Simulation summary

| compound | measured | theory | formation enthalpy [eV per atom] |
|---|---|---|---|
| hafnon (hafnium silicate) | formation enthalpy = -2050 kJ/mol (powder, 298 K, drop solution calorimetry) | PBEsol | -3.3 |